Calculated properties

## TbSCl [P2₁/c, #14], temperature: 300
Boltzmann equation in r2SCAN+rVV10 results
r2SCAN BTE lattice thermal conductivity at 300 K, averaged over x, y and z: 2.81 W/mK
κ_lat along the lowest-conductivity axis (T = 300 K, r2SCAN+rVV10): 2.04 W/mK
lattice thermal conductivity anisotropy κ_max/κ_min at 300 K (dispersion-corrected r2SCAN): 1.6
mean fractional phonon linewidth ⟨Γ/ω⟩ at T = 300 K from vdW-corrected r²SCAN: 2.1 %
relative coherence contribution to the lattice thermal conductivity at 300 K (BTE, r2SCAN): 6.00 %

## Zn2V2O7 [P21/c], temperature: 300, grain: 50
Boltzmann equation in r2SCAN results
r2SCAN BTE lattice thermal conductivity at 300 K, averaged over x, y and z: 3.15 W/mK
lowest directional κL at 300 K (r2SCAN, phonon BTE): 2.56 W/mK
r2SCAN Boltzmann-transport lattice thermal conductivity anisotropy (highest/lowest direction) at 300 K: 1.37
mean ratio of phonon line width to phonon frequency at 300 K (DFT-BTE, r2SCAN): 3.19 %
relative coherence contribution to the lattice thermal conductivity at 300 K (BTE, r2SCAN): 19.83 %
average lattice thermal conductivity at 300 K for a grain size of 50 nm (r2SCAN): 2 W/mK

## chalcopyrite CuGaTe2 [I-42d], temperature: 300
Boltzmann equation in r2SCAN+rVV10 results
r2SCAN BTE lattice thermal conductivity at 300 K, averaged over x, y and z: 13.20 W/mK
lowest directional κL at 300 K (r2SCAN, phonon BTE): 13.16 W/mK
r2SCAN Boltzmann-transport lattice thermal conductivity anisotropy (highest/lowest direction) at 300 K: 1.00
mean ratio of phonon line width to phonon frequency at 300 K (DFT-BTE, r2SCAN): 1.00 %
relative coherence contribution to the lattice thermal conductivity at 300 K (BTE, r2SCAN): 1.19 %
measured: thermal conductivity 0.064 W/(cm K), or 6.4 W/(m K) (chalcopyrite)

## CdAlSbSe [Pmn2₁, #31], temperature: 300
Boltzmann equation in r2SCAN+rVV10 results
r2SCAN BTE lattice thermal conductivity at 300 K, averaged over x, y and z: 6.20 W/mK
κ_lat along the lowest-conductivity axis (T = 300 K, r2SCAN+rVV10): 4.78 W/mK
lattice thermal conductivity anisotropy κ_max/κ_min at 300 K (dispersion-corrected r2SCAN): 1.6
mean fractional phonon linewidth ⟨Γ/ω⟩ at T = 300 K from vdW-corrected r²SCAN: 1.2 %
relative coherence contribution to the lattice thermal conductivity at 300 K (BTE, r2SCAN): 0.88 %

## CuMgInTe₃ [C222₁, #20], temperature: 300
Boltzmann equation in r2SCAN+rVV10 results
r2SCAN BTE lattice thermal conductivity at 300 K, averaged over x, y and z: 6.40 W/mK
κ_lat along the lowest-conductivity axis (T = 300 K, r2SCAN+rVV10): 5.06 W/mK
lattice thermal conductivity anisotropy κ_max/κ_min at 300 K (dispersion-corrected r2SCAN): 1.4
mean fractional phonon linewidth ⟨Γ/ω⟩ at T = 300 K from vdW-corrected r²SCAN: 1.4 %
relative coherence contribution to the lattice thermal conductivity at 300 K (BTE, r2SCAN): 1.68 %

## dolomite CaMg(CO₃)₂ [R3̄, #148], temperature: 300
Boltzmann equation in r2SCAN results
r2SCAN BTE lattice thermal conductivity at 300 K, averaged over x, y and z: 7.14 W/mK
lowest directional κL at 300 K (r2SCAN, phonon BTE): 6.26 W/mK
r2SCAN Boltzmann-transport lattice thermal conductivity anisotropy (highest/lowest direction) at 300 K: 1.21
mean relative phonon linewidth at 300 K (r2SCAN): 1.8 %
proportion of the phonon thermal conductivity due to interband tunnelling at 300 K in r2SCAN: 5.10 %
measured: thermal conductivity 5.1 W/(m K) (polycrystal, 308 K, measured on a machined disk)

## Ga₄GeSb₂Te [I4̄, #82], temperature: 300
Boltzmann equation in r2SCAN results
r2SCAN BTE lattice thermal conductivity at 300 K, averaged over x, y and z: 13.27 W/mK
smallest principal value of the lattice thermal conductivity tensor at 300 K calculated with the r²SCAN functional: 11.89 W/mK
lattice thermal conductivity anisotropy κ_max/κ_min at 300 K (r2SCAN): 1.17
mean relative phonon linewidth at 300 K (r2SCAN): 0.7 %
relative coherence contribution to the lattice thermal conductivity at 300 K (BTE, r2SCAN): 0.64 %

## Sc₂TiO₅ [Cmcm, #63], temperature: 300, grain: 20
Boltzmann equation in r2SCAN results
r2SCAN BTE lattice thermal conductivity at 300 K, averaged over x, y and z: 9.29 W/mK
lowest directional κL at 300 K (r2SCAN, phonon BTE): 8.32 W/mK
r2SCAN Boltzmann-transport lattice thermal conductivity anisotropy (highest/lowest direction) at 300 K: 1.18
mean ratio of phonon line width to phonon frequency at 300 K (DFT-BTE, r2SCAN): 2.54 %
relative coherence contribution to the lattice thermal conductivity at 300 K (BTE, r2SCAN): 7.49 %
average lattice thermal conductivity at 300 K for a grain size of 20 nm (r2SCAN): 4.09 W/mK

## AgCd2BS4 [Pmn21], temperature: 300
Boltzmann equation in r2SCAN results
r2SCAN BTE lattice thermal conductivity at 300 K, averaged over x, y and z: 1.45 W/mK
smallest principal value of the lattice thermal conductivity tensor at 300 K calculated with the r²SCAN functional: 1.31 W/mK
r2SCAN Boltzmann-transport lattice thermal conductivity anisotropy (highest/lowest direction) at 300 K: 1.16
mean ratio of phonon line width to phonon frequency at 300 K (DFT-BTE, r2SCAN): 2.76 %
relative coherence contribution to the lattice thermal conductivity at 300 K (BTE, r2SCAN): 7.78 %

## CdBe4Te5 [I-4], temperature: 300
Boltzmann equation in r2SCAN+rVV10 results
r2SCAN BTE lattice thermal conductivity at 300 K, averaged over x, y and z: 11.57 W/mK
lowest directional κL at 300 K (r2SCAN, phonon BTE): 11.16 W/mK
r2SCAN Boltzmann-transport lattice thermal conductivity anisotropy (highest/lowest direction) at 300 K: 1.06
mean ratio of phonon line width to phonon frequency at 300 K (DFT-BTE, r2SCAN): 0.57 %
relative coherence contribution to the lattice thermal conductivity at 300 K (BTE, r2SCAN): 0.70 %

## beta-NaFeO2-type MgSiN₂, temperature: 300
Boltzmann equation in r2SCAN results
r2SCAN BTE lattice thermal conductivity at 300 K, averaged over x, y and z: 58.09 W/mK
lowest directional κL at 300 K (r2SCAN, phonon BTE): 54.13 W/mK
r2SCAN Boltzmann-transport lattice thermal conductivity anisotropy (highest/lowest direction) at 300 K: 1.13
mean ratio of phonon line width to phonon frequency at 300 K (DFT-BTE, r2SCAN): 0.40 %
relative coherence contribution to the lattice thermal conductivity at 300 K (BTE, r2SCAN): 1.00 %
measured: thermal conductivity 23 W/(m K) (ceramic, 300 K)

## Ag₂CdSiS₄ [Pc, #7], temperature: 300
Boltzmann equation in r2SCAN results
r2SCAN BTE lattice thermal conductivity at 300 K, averaged over x, y and z: 0.51 W/mK
lowest directional κL at 300 K (r2SCAN, phonon BTE): 0.48 W/mK
r2SCAN Boltzmann-transport lattice thermal conductivity anisotropy (highest/lowest direction) at 300 K: 1.16
mean ratio of phonon line width to phonon frequency at 300 K (DFT-BTE, r2SCAN): 5.86 %
relative coherence contribution to the lattice thermal conductivity at 300 K (BTE, r2SCAN): 28.93 %

## Ge2Te3 [C2], temperature: 300
Boltzmann equation in r2SCAN+rVV10 results
remark: relaxed again to a volume 8% larger than its try's
r2SCAN BTE lattice thermal conductivity at 300 K, averaged over x, y and z: 0.48 W/mK
κ_lat along the lowest-conductivity axis (T = 300 K, r2SCAN+rVV10): 0.332 W/mK
r2SCAN Boltzmann-transport lattice thermal conductivity anisotropy (highest/lowest direction) at 300 K: 1.70
mean fractional phonon linewidth ⟨Γ/ω⟩ at T = 300 K from vdW-corrected r²SCAN: 2.5 %
relative coherence contribution to the lattice thermal conductivity at 300 K (BTE, r2SCAN): 12.51 %

## ScIn₃S₆ [I4₁/amd, #141], temperature: 300
Boltzmann equation in r2SCAN+rVV10 results
r2SCAN BTE lattice thermal conductivity at 300 K, averaged over x, y and z: 2.50 W/mK
lowest directional κL at 300 K (r2SCAN, phonon BTE): 2.49 W/mK
r2SCAN Boltzmann-transport lattice thermal conductivity anisotropy (highest/lowest direction) at 300 K: 1.01
mean ratio of phonon line width to phonon frequency at 300 K (DFT-BTE, r2SCAN): 2.44 %
relative coherence contribution to the lattice thermal conductivity at 300 K (BTE, r2SCAN): 12.16 %

## HfGeO₄ [I4₁/amd, #141], temperature: 300
Boltzmann equation in r2SCAN results
r2SCAN BTE lattice thermal conductivity at 300 K, averaged over x, y and z: 12.97 W/mK
smallest principal value of the lattice thermal conductivity tensor at 300 K calculated with the r²SCAN functional: 12.3 W/mK
r2SCAN Boltzmann-transport lattice thermal conductivity anisotropy (highest/lowest direction) at 300 K: 1.17
mean ratio of phonon line width to phonon frequency at 300 K (DFT-BTE, r2SCAN): 1.40 %
relative coherence contribution to the lattice thermal conductivity at 300 K (BTE, r2SCAN): 3.00 %

## ordered Mg₀.₅Cd₀.₅Se [P4̄m2, #115], temperature: 300, grain: 20
Boltzmann equation in r2SCAN+rVV10 results
r2SCAN BTE lattice thermal conductivity at 300 K, averaged over x, y and z: 6.83 W/mK
lowest directional κL at 300 K (r2SCAN, phonon BTE): 5.99 W/mK
r2SCAN Boltzmann-transport lattice thermal conductivity anisotropy (highest/lowest direction) at 300 K: 1.21
mean ratio of phonon line width to phonon frequency at 300 K (DFT-BTE, r2SCAN): 1.23 %
relative coherence contribution to the lattice thermal conductivity at 300 K (BTE, r2SCAN): 0.91 %
mean phonon thermal conductivity κph at 300 K and 20 nm grain size calculated using r2SCAN with van der Waals corrections: 2.12 W/mK

## Hf3SnO8 [P1], temperature: 300, grain: 1
Boltzmann equation in r2SCAN results
r2SCAN BTE lattice thermal conductivity at 300 K, averaged over x, y and z: 6.88 W/mK
lowest directional κL at 300 K (r2SCAN, phonon BTE): 5.86 W/mK
r2SCAN Boltzmann-transport lattice thermal conductivity anisotropy (highest/lowest direction) at 300 K: 1.31
mean ratio of phonon line width to phonon frequency at 300 K (DFT-BTE, r2SCAN): 1.72 %
relative coherence contribution to the lattice thermal conductivity at 300 K (BTE, r2SCAN): 4.71 %
κl,avg at T = 300 K and grain size d = 1 nm from r²SCAN Boltzmann transport calculations: 1.11 W/mK

## ZnGeAsP [Cc, #9], temperature: 300
Boltzmann equation in r2SCAN results
r2SCAN BTE lattice thermal conductivity at 300 K, averaged over x, y and z: 22.40 W/mK
smallest principal value of the lattice thermal conductivity tensor at 300 K calculated with the r²SCAN functional: 21.13 W/mK
lattice thermal conductivity anisotropy κ_max/κ_min at 300 K (r2SCAN): 1.13
mean relative phonon linewidth at 300 K (r2SCAN): 0.7 %
relative coherence contribution to the lattice thermal conductivity at 300 K (BTE, r2SCAN): 0.00 %

## Ga₄GeSb₂Se [I4̄, #82], temperature: 300
Boltzmann equation in r2SCAN results
r2SCAN BTE lattice thermal conductivity at 300 K, averaged over x, y and z: 10.07 W/mK
lowest directional κL at 300 K (r2SCAN, phonon BTE): 8.91 W/mK
r2SCAN Boltzmann-transport lattice thermal conductivity anisotropy (highest/lowest direction) at 300 K: 1.20
mean ratio of phonon line width to phonon frequency at 300 K (DFT-BTE, r2SCAN): 0.92 %
relative coherence contribution to the lattice thermal conductivity at 300 K (BTE, r2SCAN): 0.89 %

## CaAl₂Sb₂O₇ [R3̄, #148], temperature: 300
Boltzmann equation in r2SCAN results
r2SCAN BTE lattice thermal conductivity at 300 K, averaged over x, y and z: 6.09 W/mK
lowest directional κL at 300 K (r2SCAN, phonon BTE): 4.21 W/mK
r2SCAN Boltzmann-transport lattice thermal conductivity anisotropy (highest/lowest direction) at 300 K: 1.67
mean ratio of phonon line width to phonon frequency at 300 K (DFT-BTE, r2SCAN): 1.60 %
relative coherence contribution to the lattice thermal conductivity at 300 K (BTE, r2SCAN): 3.14 %

## Y3GaO6 [Cmc21], temperature: 300, grain: 1
Boltzmann equation in r2SCAN results
r2SCAN BTE lattice thermal conductivity at 300 K, averaged over x, y and z: 5.70 W/mK
lowest directional κL at 300 K (r2SCAN, phonon BTE): 4.36 W/mK
r2SCAN Boltzmann-transport lattice thermal conductivity anisotropy (highest/lowest direction) at 300 K: 1.65
mean ratio of phonon line width to phonon frequency at 300 K (DFT-BTE, r2SCAN): 1.81 %
relative coherence contribution to the lattice thermal conductivity at 300 K (BTE, r2SCAN): 7.78 %
κl,avg at T = 300 K and grain size d = 1 nm from r²SCAN Boltzmann transport calculations: 1.00 W/mK

## Ca2LaAgF8 [P4/mmm], temperature: 300
Boltzmann equation in r2SCAN results
r2SCAN BTE lattice thermal conductivity at 300 K, averaged over x, y and z: 2.89 W/mK
lowest directional κL at 300 K (r2SCAN, phonon BTE): 2.80 W/mK
r2SCAN Boltzmann-transport lattice thermal conductivity anisotropy (highest/lowest direction) at 300 K: 1.05
mean relative phonon linewidth at 300 K (r2SCAN): 5.0 %
proportion of the phonon thermal conductivity due to interband tunnelling at 300 K in r2SCAN: 15.67 %

## ordered Ga₀.₅Al₀.₅N [Pna2₁, #33], temperature: 300
Boltzmann equation in r2SCAN results
r2SCAN BTE lattice thermal conductivity at 300 K, averaged over x, y and z: 109.08 W/mK
lowest directional κL at 300 K (r2SCAN, phonon BTE): 107.87 W/mK
r2SCAN Boltzmann-transport lattice thermal conductivity anisotropy (highest/lowest direction) at 300 K: 1.03
mean ratio of phonon line width to phonon frequency at 300 K (DFT-BTE, r2SCAN): 0.32 %
relative coherence contribution to the lattice thermal conductivity at 300 K (BTE, r2SCAN): 0.14 %

## ordered Ge₀.₅Si₀.₅O₂ [P3₁21, #152], temperature: 300
Boltzmann equation in r2SCAN results
r2SCAN BTE lattice thermal conductivity at 300 K, averaged over x, y and z: 6.32 W/mK
lowest directional κL at 300 K (r2SCAN, phonon BTE): 4.77 W/mK
r2SCAN Boltzmann-transport lattice thermal conductivity anisotropy (highest/lowest direction) at 300 K: 1.97
mean relative phonon linewidth at 300 K (r2SCAN): 1.6 %
relative coherence contribution to the lattice thermal conductivity at 300 K (BTE, r2SCAN): 5.82 %